CoBrCl (#24) was studied in r2SCAN+U, where its average volume per atom equals 29 A^3/atom.
Within DFT-r2SCAN, MgCd2Bi2 (#164) is found to have an average volume per atom of 29 A^3/atom.
ordered RbMg0.5Hg0.5F3 (#166) was studied in DFT-r2SCAN, where its average volume per atom equals 17 A^3/atom.
ordered MnCr2Se3.5S0.5 (#160) was studied in DFT-r2SCAN, where its average volume per atom equals 21 A^3/atom.
Cu2GaBS4 (I-42m) was studied in DFT-r2SCAN, where its average volume per atom equals 16 A^3/atom.
CaCrMoO4 (#74) was studied in r2SCAN+U, where its average volume per atom equals 13 A^3/atom.
Within DFT-r2SCAN, NaOH (Pbcm) is found to have an average volume per atom of 9 A^3/atom. In experiments on NaOH (P21/m), the volume is 10.98 Å³/atom (diffraction).
Sr3TiIrO7 (#107) was studied in DFT-r2SCAN, where its average volume per atom equals 13 A^3/atom.
Rb2CuInCl6 (#225) was studied in r2SCAN+rVV10, where its average volume per atom equals 25 A^3/atom.
bismuth sesquioxide (#45) was studied in r2SCAN+rVV10, where its average volume per atom equals 17 A^3/atom. In the lab, Bi2O3 (P-421c) shows a volume of 16.88 Å³/atom (diffraction).
Within DFT-r2SCAN, K3Mo6O16 (#51) is found to have an average volume per atom of 12 A^3/atom.
Rb3Pt2Sc3S10 (#8) was studied in r2SCAN+rVV10, where its average volume per atom equals 25 A^3/atom.